Calculated properties

orthorhombic Mg3RuC4 (No. 71), (100) face, 8.5 Å film
functional: r2SCAN+D3(BJ)
work function: 3.58 eV

trigonal NbWSe3Te (No. 156), neutral selenium vacancy (site 2 of 3), 24-atom cell
functional: rVV10
remark: doubtful
density of states within about 0.4 eV of the Fermi level: 0.321 states/eV per atom

monoclinic ordered Zr0.25Ti0.75Si2 (No. 8), neutral antisite silicon on the titanium sublattice (site 1 of 2), 24-atom cell
functional: revPBE
density of states within about 0.4 eV of the Fermi level: 0.306 states/eV per atom

In3GaAs4 (P1), neutral As-on-In antisite (site 1 of 3), 32-atom cell, from the pure elements
functional: PBEsol
remark: doubtful
formation energy: 1.54 eV

B4 magnesium oxide
functional: r²SCAN
calculated band gap: 4.14 eV
observed: MgO (rock-salt, Fm-3m): band gap 7.8 eV (approximate)

monoclinic ordered Sn0.5Si0.5SSe (No. 6), ultrathin sheet, 1 layer
functional: optB88-vdW
remark: doubtful
ionization potential: 5.91 eV

hafnium oxide (HfO2), thin film exposing the (001) face, about 8 Å thick
functional: PBEsol
calculated band gap: 4.26 eV

Ti2CN (P4/mmm), (110) surface, 10.6 Å film
functional: LDA
remark: doubtful: it includes the strain energy of another functional's geometry
surface energy: 1.86 J/m2

tetragonal Si3CGe2 (No. 119), (100) face, 3.7 Å film, hydrogen-capped
functional: PBEsol
calculated smallest direct gap: 0.962 eV

hexagonal TaWS4 (No. 187), neutral sulfur vacancy (next to 3 W), 24-atom cell, from the pure elements
functional: rVV10
remark: doubtful: it includes the strain energy of another functional's geometry
formation energy: 3.27 eV

rhombohedral GeBi2Te4 (No. 166), ultrathin sheet, 2 layers
functional: vdW-DF-cx
calculated band gap: 0.70 eV
observed: bulk GeBi2Te4 (R-3m): band gap 0.23 eV

cubic TiTaMo2 (No. 225)
functional: PBEsol
lattice constant a: 6.329 Å

monoclinic YAl5N6 (No. 10)
functional: r²SCAN
hole mass (harmonic mean over directions): 0.539 m_e

BiSb3Se3Te3 (Cm), sheet, 2 layers
functional: HSE06
calculated band gap: 0.60 eV

low quartz (silica), (0001) face, 9.1 Å film
functional: r2SCAN+D3(BJ)
electron affinity: 4.29 eV
observed: SiO2 (amorphous): electron affinity 0.9 eV (300 K, approximate)

trigonal ordered Mg0.5Cd0.5Se (No. 156)
functional: PBE
lattice constant a: 4.321 Å
lattice constant c: 7.012 Å

trigonal Ag8O3F (No. 164)
functional: r²SCAN
density: 8.943 g/cm³
mean distance to the nearest neighbour: 2.322 Å
lattice constant a: 6.252 Å
lattice constant c: 5.102 Å
mean distance from F to its 6 nearest neighbours: 2.404 Å
mean distance from O to its 6 nearest neighbours: 2.321 Å

hexagonal CaFCl (No. 194), (11-20) face, 3.9 Å film
functional: PBE
ionization potential: 8.07 eV

orthorhombic lithium selenide (Li2Se) (No. 71), zinc replacing lithium, under +0.5% of biaxial strain in the (110) plane, 12.5% Zn
functional: r2SCAN+D3(BJ)
remark: doubtful: the moment doesn't fit the electron count, so bands are partly filled on this k-mesh
net spin moment of the cell: 0.765 μB
largest spin moment on one atom: 0.205 μB

orthorhombic Cs4AgAu3O4 (No. 42)
functional: PBE
electron effective mass: 0.32 m_e

cubic ordered Hf0.25Zr0.75N (No. 221)
functional: r²SCAN
formation energy: -1.99 eV/atom

trigonal ordered Hf0.5Ti0.5Se2 (No. 164), neutral antisite titanium on the hafnium sublattice, 24-atom cell, from the pure elements
functional: PBE+D3(BJ)
formation energy: 0.65 eV

hexagonal TaSiC2 (No. 186), chromium replacing tantalum, 1 in 8
functional: PBEsol
density of states within about 0.4 eV of the Fermi level: 0.354 states/eV per atom
spin polarisation near the Fermi level: 5.61 %
net spin moment of the cell: 2.133 μB
largest spin moment on one atom: 1.962 μB

rhombohedral cadmium chloride (CdCl2) (No. 166)
functional: r2SCAN+D3(BJ)
volume: 24.7 Å³/atom
observed: volume 24.94 Å³/atom (diffraction)

tetragonal ordered Hf0.5Ti0.5O2 (No. 119), (100) face, 7.8 Å film
functional: HSE06
calculated smallest direct gap: 4.901 eV

cubic Co3Ir (No. 221)
functional: PBE
remark: doubtful
formation energy: 0.05 eV/atom

monoclinic LaYTaNbO8 (No. 5)
functional: HSE06@PBE
calculated band gap: 5.66 eV

rhombohedral iron(III) sulfide (Fe2S3) (No. 167)
functional: PBE
volume: 13.8 Å³/atom

zinc-blende ZnSe (F-43m), (110) surface, 8.0 Å film
functional: PBEsol
surface energy: 0.41 J/m2
observed: surface energy 0.6 J/m² ((110) face, fracture energy, fracture experiments)

orthorhombic AlB2P3 (No. 36), neutral antisite phosphorus on the boron sublattice, 72-atom cell, from the pure elements
functional: PBE+D3(BJ)
remark: doubtful: it includes the strain energy of another functional's geometry
formation energy: 2.50 eV

trigonal Cd2MgSeTe2 (No. 156)
functional: HSE06@PBE
calculated band gap: 1.33 eV

trigonal Sc2InN3 (No. 164), zinc replacing indium, 1 in 6
functional: PBE
remark: doubtful
substitution energy: 0.79 eV